Computed values

| formula | symmetry | system | functional | remark | result | experiment |
|---|---|---|---|---|---|---|
| Hg1 Rb2 Te1 | Fm3̄m, No. 225 | - | PET-OMat-S+D3(BJ) (machine-learned potential) | - | enthalpy of formation -0.77 eV/atom | - |
| zinc tin trioxide | Amm2, No. 38 | - | mBJ | - | calculated smallest direct gap 2.356 eV | ZnSnO3 (R-3): band gap = 3.7 eV (powder, optical absorption) |
| In1 Pd1 | Pm3̄m, No. 221 | - | GGA-PBEsol | - | density of states within about 0.2 eV of the Fermi energy 0.345 states/eV per atom; average v_F 10.05 10⁵ m/s; polarization-averaged intraband plasma energy 7.809 eV; direction-averaged ρλ 8.815 10⁻¹⁶ Ω m²; ΔE relative to P213 10.12 meV per atom | - |
| Cd1 Mg2 O3 | Immm, No. 71 | - | r²SCAN | - | calculated E_g 2.43 eV | - |
| BaSrZnAsSb | Pm | - | HSE06 | - | mean nearest-neighbour (NN) distance of barium for a coordination number of 2 3.196 Å; mean nearest-neighbour (NN) distance of strontium for a coordination number of 2 3.062 Å | - |
| Cu2 Ni1 Sn2 | P6̄m2, No. 187 | - | r²SCAN | - | density of states within about 0.2 eV of the Fermi energy 0.237 states/eV per atom | - |
| ordered Cs₀.₅Rb₀.₅LiSe | P4mm, No. 99 | - | PET-MAD-S 1.6 (machine-learned potential) | - | G_VRH 12.70 GPa; E_Hill 31.66 GPa; C11 42.70 GPa; C12 9.28 GPa; C13 14.01 GPa; C33 28.92 GPa | - |
| elemental fluorine | C2/m, No. 12 | under 4.5 GPa pressure | optB86b-vdW | - | lowest optical phonon frequency at Γ (imaginary shown as negative) 115.4 cm⁻¹ | - |
| Ca2 Mg1 Rh2 | Immm, No. 71 | - | PET-OMAD-S (machine-learned potential) | - | enthalpy of formation -0.35 eV/atom | - |
| Mo2PtCu | Pmm2 | - | EAM (force field) | without LO-TO splitting | ω_max(Γ) 200 cm⁻¹ | - |
| chalcopyrite lithium indium ditelluride | - | +2.4% (110) biaxial strain | GGA-PBEsol | without LO-TO splitting | ω_max(Γ) 313 cm⁻¹ | - |
| Cu2 Fe1 Pd1 | P4mm, No. 99 | - | r²SCAN | - | density of states within about 0.2 eV of the Fermi energy 0.504 states/eV per atom; average v_F 4.991 10⁵ m/s; spin polarisation in the vicinity of the Fermi level -41.74 %; maximum local spin moment 3.188 μB | - |